[rev-vdW-DF2] Ag (Im-3m): volume = 17.6 Å³/atom [lab value: Ag (Fm-3m): volume = 16.87 Å³/atom (diffraction)]
[HSE06 hybrid DFT] cubic gallium antimonide: computed Eg^dir = 0.246 eV [lab value: band gap = 0.68 eV (300 K)]
[DFT (PBE)] Nb₃W₂Si₃ (P6₃/mcm, No. 193): volume = 15.7 Å³/atom
[PBE+D3(BJ)] InGa3Se4 (P3m1): harmonic average of the effective mass of holes over crystal directions = 0.177 m_e, Voigt–Reuss–Hill shear modulus = 18.34 GPa, Young's modulus (Voigt–Reuss–Hill average) = 45.63 GPa, C11 = 83.37 GPa, C12 = 23.82 GPa
[DFT (PBEsol)] TiSiO₄ (titanium orthosilicate) (C2/m, No. 12), uniaxially strained by +3% along [010], zero transverse strain: computed Eg^dir = 2.755 eV
[DFT (PBE)] CaV₄Sb₁₂ (Im-3, No. 204): maximum local spin moment = 1.810 μ_B
[HSE06 hybrid DFT] BaSr2Ti3O9 (P-3m1): computed Eg^dir = 3.480 eV
[DFT (PBE)] CoNiC₂O₆ (R-3, No. 148), (10-10) plane strained biaxially by -1.6%: lattice parameter c = 14.72 angstrom, density = 4.294 g cm⁻³, nearest-neighbor distance averaged over all atoms = 1.451 angstrom, shortest Ni nearest-neighbour distance = 2.059 angstrom, largest Ni–ligand distance in the first coordination shell = 2.096 angstrom, ε⊥ (normal to the (10-10) plane) = 1.178 %
[PET-OMat-S (machine-learned potential)] NaCl-type lanthanum monoselenide: volume = 28.4 Å³/atom [lab value: volume = 27.65 Å³/atom (diffraction)]
[PBE+D3(BJ)] Hf4ZrS2Se8 (P-3m1): cell parameter a = 3.697 angstrom, lattice parameter c = 30.04 angstrom, density = 7.013 g cm⁻³, nearest-neighbor distance averaged over all atoms = 2.635 angstrom, shortest S nearest-neighbour distance = 2.543 angstrom, largest S–ligand distance in the first coordination shell = 2.543 angstrom
[DFT-LDA] IrCo₂NiSi₈ (P4/mmm, No. 123), at 4 GPa: volume = 12.8 Å³/atom
[WC] NbO₂ (niobium dioxide) (C2/m, No. 12), +2.4% biaxial (100) strain at constant perpendicular cell length: N(E) within ~0.4 eV of EF = 0.327 states/eV per atom
[r2SCAN meta-GGA] Hf₂Ti₂CN₃ (R-3m, No. 166): E_form = -1.77 eV per atom
[SCAN] Tl2CrMnCl6 (P4/mmm), -3% uniaxial strain along [100]: N(E) within ~0.2 eV of EF = 0.090 states/eV per atom, spin polarization near EF = 100 %, maximum local spin moment = 4.533 μ_B
[DFT (PBE)] Hg2SSe (Cm): avg. NN distance at the Hg site (4 neighbors) = 2.659 angstrom
[DFT (PBEsol)] In₄GaAs₂P₃ (I-4m2, No. 119): E_form = -0.21 eV per atom